First-principles data

In experiments on bulk CuI (F-43m), the band gap is 2.95 eV (298 K). With GLLB-SC, we obtain for beta-copper monoiodide(101̄0) (P6₃mc, No. 186) (t_film = 14.5 Å) a calculated direct gap E_g,dir of 3.095 eV.

Experiment gives bulk Sn (α, Fd-3m) a band gap of 0.0 eV (0 K). Calculations on α-elemental tin(001) (Fd3̄m, No. 227) (H-terminated 5.0 Å slab) with LDA yield a calculated direct gap E_g,dir of 1.515 eV.

Calculations on MgCaC₂N₄(010) (C2/m, No. 12) (t_film = 8.6 Å) with PBEsol yield a calculated direct gap E_g,dir of 3.166 eV.

With LDA, we obtain for a sheet of Ge2NCl (Pmn21) (1 layer) a calculated direct gap E_g,dir of 1.145 eV.

Measurements on bulk GeO2 (rutile, P42/mnm) find a band gap of 4.68 eV. Calculations on the (100) surface of rutile GeO2 (P42/mnm) (8.9 Å film) with HSE06@PBE yield a calculated direct gap E_g,dir of 3.873 eV.

With HSE06@PBE, we obtain for the (11-20) surface of Zn2SSe (R3m) (7.8 Å film) a calculated direct gap E_g,dir of 3.275 eV.

With HSE06@PBE, we obtain for an isolated sheet of BiSbS₃ (P2₁/m, No. 11) (3-layer stack) a calculated direct gap E_g,dir of 1.069 eV.

When bulk AlN (P63mc) is measured, the band gap is 6.1 eV (direct). Calculations on the (112̄0) surface of aluminium nitride (AlN) (t_film = 7.8 Å) with HSE06@PBE yield a calculated direct gap E_g,dir of 4.013 eV.

Calculations on BiSi₂NbO₈(100) (I4̄m2, No. 119) (t_film = 6.8 Å) with r2SCAN yield a calculated direct gap E_g,dir of 2.545 eV.

Measurements on bulk LiGaO2 (Pna21) find a band gap of 5.6 eV (powder, optical band gap). Calculations on the (110) surface of LiGaO2 (P4/mmm) (4.2 Å film) with HSE06@PBE yield a calculated direct gap E_g,dir of 3.041 eV.

With HSE06@PBE, we obtain for orthorhombic zinc silicon nitride (Pna2₁, No. 33) a calculated direct gap E_g,dir of 5.216 eV.

With LDA, we obtain for HgCd₂STe₂(010) (Imm2, No. 44) (t_film = 8.9 Å) a calculated direct gap E_g,dir of 0.700 eV.

When bulk CdCl2 (R-3m) is measured, the band gap is 6.4 eV (single crystal, near-normal-incidence reflectance). With LDA, we obtain for a sheet of CdCl2 (R-3m) (5 layers) a calculated direct gap E_g,dir of 3.268 eV.

With HSE06@PBE, we obtain for HfSiC₂ (P3m1, No. 156) a calculated direct gap E_g,dir of 2.073 eV.

Calculations on ZnCdS₂(112̄0) (R3m, No. 160) (t_film = 6.0 Å) with PBE0@PBE yield a calculated direct gap E_g,dir of 3.731 eV.

With PBE+D3(BJ), we obtain for an isolated sheet of ScSbSe₂Te (R3m, No. 160) (1 layer thick) a calculated direct gap E_g,dir of 0.605 eV.